Simulation summary

At the r2SCAN meta-GGA level, tetragonal MnFe₄Pd₂Ni in P4/mmm shows a reflectance at 589 nm of 59.82 %, a refractive index at 589 nm of 2.973 and a refractive index at 193 nm of 1.107.

At the optB88-vdW level, hexagonal FeCo₄Pt in P6/mmm shows a density of states within about 0.2 eV of the Fermi level of 0.855 states/eV per atom, a spin polarisation near the Fermi level of -68.55 % and a largest spin moment on one atom of 2.656 μB.

At the SOGGA level, orthorhombic PdNO₂F₆ in Cmmm shows a density of states within about 0.2 eV of the Fermi level of 0.637 states/eV per atom, a spin polarisation near the Fermi level of -62.93 % and a largest spin moment on one atom of 0.372 μB.

At the r2SCAN meta-GGA level, orthorhombic TaWMo₄CuIr in Pmm2 shows a volume of 15 Å³ per atom.

According to HSE06 hybrid DFT, KGdTe2 in R-3m has a calculated band gap of 1.7 eV.

At the SevenNet-l3i5+D3(BJ) (machine-learned potential) level, triclinic Sr₄PSbICl in P1̄ (ordered variant in P1̄) shows a formation energy of -1.6 eV per atom.

According to r2SCAN meta-GGA, orthorhombic ordered TiSi₀.₅Ge₀.₅ in Pmmm has a longest distance from Si to its first shell of neighbours of 2.914 Å.

At the vdW-DF-cx level, monoclinic Sb₃S₄ in C2/m shows a volume of 24 Å³ per atom.

According to PET-OMat-S (machine-learned potential), orthorhombic CaYSe₂ in Imma has a formation energy of -1.9 eV per atom.

At the r2SCAN-L level, tetragonal CuIn₂SbSe₂ in I4̄m2 (fixed CuIn₂AsSe₂ cell) shows a calculated band gap of 0.0 eV.

According to HSE06 hybrid DFT, ScCoBC in Pm (Pm order with 100% unlike pairs) (remark: doubtful: it includes the strain energy of another functional's geometry) has a formation energy of -0.2 eV per atom.

At the MACE-MPA-0 (machine-learned potential) level, hexagonal Mn₄NiC₂As in P6̄m2 (+1.6% (112̄0) biaxial strain, out-of-plane dimension fixed) shows an energy relative to the unstrained cell of 2.878 meV/atom and a mean in-plane stress, positive in tension of 2.575 GPa.

At the DFT (PBEsol) level, cubic SrAu₄Sn in F4̄3m shows a lattice constant a of 7.934 Å, a density of 13.22 g/cm³ and a mean distance to the nearest neighbour of 2.964 Å.

At the TASK level, triclinic C₉Cl₅N in P1̄ shows a calculated band gap of 3.1 eV.

According to HSE06 hybrid DFT, orthorhombic NbW₅Mo in Fmm2 (under biaxial strain of +2% in the (010) plane) has a calculated band gap of 0.0 eV.

At the DFT (PBEsol) level, Hf2AuAl in I4/mmm shows a formation energy of -0.4 eV per atom.

According to DFT (PBEsol), monoclinic Au₃Ni₄In₂ in C2/m (under biaxial strain of +2% in the (001) plane) has a volume of 15 Å³ per atom.

According to HSE06 hybrid DFT, monoclinic ordered AgCNTe₀.₇₅S₀.₂₅ in Pm (under biaxial strain of +4.5% in the (001) plane) (remark: doubtful) has an extinction coefficient at 589 nm of 0.000.

According to PET-OMat-S (machine-learned potential), monoclinic Pd₃AuZn in C2/c has a shear modulus (Hill average) of 34.11 GPa, a Young's modulus (Hill average) of 94.91 GPa, a Poisson's ratio (Hill average) of 0.391, a longitudinal speed of sound in a polycrystal of 3.924 km/s, a transverse speed of sound in a polycrystal of 1.660 km/s and an elastic Debye temperature of 223.6 K.

At the DFT-LDA level, orthorhombic Ru₆Pt₆CuNi₃ in Fmm2 shows a density of states within about 0.4 eV of the Fermi level of 1.346 states/eV per atom.

At the r2SCAN+D3(BJ) level, monoclinic C₈H₄N₂ in P2₁/c shows a volume of 11 Å³ per atom. In the lab, it shows a volume of 11.77 Å³/atom (293 K, diffraction).

At the rSCAN level, tetragonal In₂B₃N₃P₂ in I4̄m2 shows a density of states within about 0.2 eV of the Fermi level of 0.284 states/eV per atom.

At the DFT (PBEsol) level, Sc3CoPt2 in P4/mmm shows a volume of 16 Å³ per atom.

At the r2SCAN+SOC level, monoclinic Hf₂Te in C2/m (+3% (001) biaxial strain, out-of-plane dimension fixed) shows a density of states within about 0.4 eV of the Fermi level of 0.680 states/eV per atom.